{"formula": "MgInAlO4(11-20)", "sg": "R3m", "case": "6.6 Å film", "xc": "PBE0", "electron affinity χ [eV]": 3.2}
{"formula": "HfSn3S8", "case": "ultrathin sheet", "xc": "DFT (r2SCAN)", "electron affinity χ [eV]": 5.8}
{"formula": "SnSSe", "sg": "C2/m", "case": "ultrathin sheet, 1 layer", "xc": "r²SCAN+rVV10", "electron affinity χ [eV]": 5.2}
{"formula": "TiNb5CrWC4", "sg": "Pm", "xc": "DFT (r2SCAN)", "remark": "doubtful: it includes the strain energy of another functional's geometry", "ΔE_f [eV atom⁻¹]": -0.5}
{"formula": "fcc cobalt(111)", "case": "14.2 Å film", "xc": "DFT (PBEsol)", "net spin moment [μB/atom]": 1.7}
{"formula": "In2GaP3(100)", "sg": "Imm2", "case": "4.0 Å film", "xc": "HSE06@PBE", "electron affinity χ [eV]": 3.4}
{"formula": "SnPb3SeS3", "sg": "Pm-3m", "xc": "hybrid DFT (HSE06)", "remark": "doubtful: it includes the strain energy of another functional's geometry", "excess enthalpy over a mechanical mixture of Pm-3m Pb4SeS3 and Pm-3m Sn4SeS3 [meV atom⁻¹]": 10.90}
{"formula": "SnPb2Si3Ge6(10-10)", "sg": "P31m", "case": "6.2 Å film", "xc": "DFT (PBEsol)", "specific surface energy [J m-2]": 0.6}
{"formula": "calcite-type iron borate", "xc": "DFT-LDA", "remark": "not the ground state", "density of states within about 0.4 eV of the Fermi energy [states/eV per atom]": 0.750, "DOS spin polarization near E_F [%]": -39.04, "maximum atom-resolved spin moment [μB]": 3.397, "expt.": "ordered moment = 4.7 μB (for Fe, 77 K)"}
{"formula": "HfSiC2", "sg": "R3m", "case": "(11-20) surface, 11.5 Å film", "xc": "DFT (PBE)", "remark": "doubtful: it includes the strain energy of another functional's geometry", "specific surface energy [J m-2]": 1.2}
{"formula": "SnSiC2", "sg": "P3m1", "xc": "PET-OMat-S (machine-learned potential)", "ΔE_f [eV atom⁻¹]": 0.4}
{"formula": "pyrite-type CdS2", "sg": "Pa-3", "case": "Sb on the S site, 1 in 16", "xc": "DFT (r2SCAN)", "remark": "doubtful", "net magnetic moment of the simulation cell (spin only) [μB]": 0.406, "maximum atom-resolved spin moment [μB]": 0.081}
{"formula": "GaAlAs2", "sg": "Cm", "case": "Se on the As site (site 1 of 4), under -0.8% of biaxial strain in the (100) plane ({0001} on the underlying hexagonal axes), 6.25% Se", "xc": "DFT (PBEsol)", "theoretical widest DOS gap near the Fermi level E_F [eV]": 0.680, "theoretical occupied-unoccupied gap [eV]": 0.000}
{"formula": "Y2Sc2AlInN6", "sg": "C2", "xc": "DFT (PBE)", "cell volume per atom [Å^3/atom]": 12}
{"formula": "MgCd4ZnSe6", "sg": "Pm", "xc": "DFT-LDA", "theoretical widest DOS gap near the Fermi level E_F [eV]": 0.770, "theoretical occupied-unoccupied gap [eV]": 0.770}
{"formula": "Al3PAs2(11-20)", "sg": "P3m1", "case": "10.0 Å film", "xc": "DFT (r2SCAN)", "IP [eV]": 5.7}
{"formula": "rubidium fluorosulfite(001)", "sg": "P2_1/m", "case": "13.6 Å film", "xc": "r²SCAN+rVV10", "electron affinity χ [eV]": 2.1}
{"formula": "WMoAl10", "sg": "P312", "xc": "DFT (r2SCAN)", "unit-cell edge length a [Å]": 4.867, "cell parameter along the c axis [Å]": 8.824}
{"formula": "TiSn3S4Te2Se2", "sg": "Cm", "xc": "PBE+rVV10L", "density of states within about 0.4 eV of the Fermi energy [states/eV per atom]": 0.298}
{"formula": "GST124", "sg": "R-3m", "xc": "DFT (PBEsol)", "density of states within about 0.4 eV of the Fermi energy [states/eV per atom]": 0.464}
{"formula": "SrAg2Sn2", "sg": "I4/mmm", "xc": "SevenNet-0 (machine-learned potential)", "remark": "doubtful: it relaxed to a cell whose proportions differ from the given one's by over 8%", "cell volume per atom [Å^3/atom]": 27, "expt.": "volume = 25.58 Å³/atom (diffraction)"}
{"formula": "Y4P3N", "sg": "Pm-3m", "xc": "DFT (PBE)", "ΔE_f [eV atom⁻¹]": -1.5}
{"formula": "lithium chloride", "sg": "Immm", "case": "Se on the Cl site, under +1.6% of biaxial strain in the (110) plane, 1 in 16", "xc": "revPBE", "net magnetic moment of the simulation cell (spin only) [μB]": 1, "maximum atom-resolved spin moment [μB]": 0.609}
{"formula": "Ga2TeSe", "case": "ultrathin sheet", "xc": "WC", "remark": "doubtful", "electron affinity χ [eV]": 4.3}
{"formula": "Al4AsSb3", "sg": "R3m", "case": "Ge on the Sb site (site 3 of 3), under +3% of biaxial strain in the (0001) plane ({111} on the underlying cubic axes), 1 in 12", "xc": "DFT (r2SCAN)", "theoretical widest DOS gap near the Fermi level E_F [eV]": 0.556, "theoretical occupied-unoccupied gap [eV]": 0.000}
{"formula": "Ta4WC5(010)", "sg": "Immm", "case": "4.4 Å film", "xc": "DFT (PBEsol)", "average nearest-neighbor distance [Å]": 2.136, "vertical distance between the film's topmost and bottommost nuclei [Å]": 2.423, "minimum atomic pair distance r_min [Å]": 2.086}
{"formula": "Ga6PN5", "sg": "P31m", "xc": "revPBE+D3(BJ)", "remark": "doubtful: it includes the strain energy of another functional's geometry", "excess enthalpy over a mechanical mixture of P63mc GaN and P63mc GaP [meV atom⁻¹]": 93.57}
{"formula": "HfTi3N2", "sg": "Pmn2_1", "xc": "WC", "density of states within about 0.4 eV of the Fermi energy [states/eV per atom]": 0.519}
{"formula": "orthorhombic GeS", "sg": "Pnma", "xc": "PET-OMat-S (machine-learned potential)", "remark": "doubtful: it includes the strain energy of another functional's geometry", "ΔE_f [eV atom⁻¹]": -0.3, "expt.": "formation enthalpy = -69 kJ/mol, or -0.358 eV/atom (298 K)"}
{"formula": "WSSe", "sg": "Imm2", "case": "ultrathin sheet, 2 layers", "xc": "r²SCAN+rVV10", "electron affinity χ [eV]": 3.9}
{"formula": "beta-germanium nitride(0001)", "case": "7.7 Å film", "xc": "PBE+D3", "IP [eV]": 6.0}
{"formula": "Ge3Sn", "sg": "P2_1/m", "xc": "DFT (r2SCAN)", "theoretical band gap E_g [eV]": 0.0}